A (11-20) slab of CaSnTeO6 (space group No. 149) (5.3 Å film) was studied in HSE06, where its ionization potential equals 8.08 eV. Within optB86b-vdW, the (11-20) surface of Y2CN2O2 (space group P-3m1) (7.4 Å film) is found to have an ionization potential of 4.85 eV. The (010) surface of MgCd2STe2 (space group Imm2) (13.2 Å film) was studied in HSE06, where its ionization potential equals 6.01 eV. Within HSE06, a (10-10) film of LiLaAg2P2 (about 15 Å thick (on the ordered crystal's own axes), with Au for the outermost Ag) is found to have an ionization potential of 3.75 eV. Within HSE12, a (010) slab of SrYAuSe3 (space group No. 11) (8.2 Å film) is found to have an ionization potential of 6.42 eV. A (001) slab of K2MgH3F (space group No. 71) (13.3 Å film) was studied in HISS, where its ionization potential equals 4.60 eV. Within r2SCAN+rVV10, the (010) surface of sigma-Ni2P2O7 (space group P21/c) (4.9 Å film) (remark: not the ground state) is found to have an ionization potential of 7.06 eV. A 2D sheet of InClBr2 (space group No. 5) (2 layers) was studied in rVV10, where its ionization potential equals 7.41 eV. The (100) surface of SrSbO2Cl (space group Cmcm) (5.6 Å film) was studied in HSE06, where its ionization potential equals 6.84 eV. Within HSE06, a (11-20) slab of Tl2GeF6 (space group No. 164) (5.8 Å film) is found to have an ionization potential of 8.16 eV. A (11-20) slab of RbMgSbBr6 (space group No. 149) (7.1 Å film) was studied in r2SCAN, where its ionization potential equals 7.08 eV. A (100) slab of Al2O3 (space group No. 36) (14.6 Å film) was studied in PBEsol, where its ionization potential equals 8.61 eV. Within rVV10, a 2D sheet of CaTlI3 (space group No. 11) (3 layers) is found to have an ionization potential of 5.95 eV. A (100) surface slab of Rb2CdF2Cl2 (about 9 Å thick (on the ordered crystal's own axes), with Hg for the outermost Cd) was studied in HSE12s, where its ionization potential equals 6.61 eV. A 2D sheet of Sc2Se3 (space group No. 166) (1 layer) was studied in vdW-DF, where its ionization potential equals 6.37 eV. A (10-11) slab of LaLuO3 (space group No. 148) (9.6 Å film) was studied in TASK, where its ionization potential equals 3.67 eV. A (010) slab of KGeF2Cl (space group No. 11) (8.8 Å film) was studied in vdW-DF-C09, where its ionization potential equals 6.03 eV. A (010) slab of AgCd2GaSe4 (space group No. 8) (8.4 Å film) was studied in r2SCAN+D4, where its ionization potential equals 5.73 eV. A (010) slab of SnZnGe2O6 (space group No. 15) (10.2 Å film) was studied in r2SCAN, where its ionization potential equals 6.10 eV. Within r2SCAN, a (001) slab of K2OsBr6 (space group No. 12) (5.9 Å film) is found to have an ionization potential of 5.39 eV. Within r2SCAN, a (100) slab of orthorhombic AgInS2 (7.0 Å film) is found to have an ionization potential of 6.11 eV. Within HSE06, a (100) slab of CdZn4S5 (space group No. 44) (7.7 Å film) is found to have an ionization potential of 6.75 eV. The (11-20) surface of In4PAsSb2 (space group P3m1) (8.8 Å film) was studied in PBEsol, where its ionization potential equals 4.93 eV. A (010) slab of GaAl4AsSb4 (space group No. 44) (10.7 Å film) was studied in vdW-DF3-opt1, where its ionization potential equals 4.99 eV. A (110) slab of BeGeSb2 (space group No. 122) (10.3 Å film) was studied in MS-B86bl, where its ionization potential equals 4.61 eV. A (010) slab of SrLaAuSTe2 (space group No. 63) (21.6 Å film) was studied in PBEsol, where its ionization potential equals 3.57 eV. A (010) slab of BaAuSbSe3 (space group No. 11) (4.1 Å film) was studied in r2SCAN, where its ionization potential equals 4.98 eV. Within optPBE-vdW, a (100) slab of InGa3Al2N6 (space group No. 5) (14.4 Å film) is found to have an ionization potential of 5.89 eV. A 2D sheet of W2Mo3S10 (space group No. 8) (1 layer) was studied in HISS+SOC, where its ionization potential equals 6.30 eV. As measured, ZrSe2 (P-3m1) has an ionisation energy of 6.12 eV (single crystal, (001) face, photoemission). Within HSE06+D3, a 2D sheet of ZrSe2 (space group No. 187) (5 layers) is found to have an ionization potential of 5.99 eV. Within HSE06+D3(BJ), a 2D sheet of ZrTi2Sn2Se10 (space group No. 12) (1 layer) is found to have an ionization potential of 6.06 eV. Within r2SCAN+SOC, a (001) slab of Sr2Pb (space group No. 62) (10.1 Å film) is found to have an ionization potential of 2.58 eV.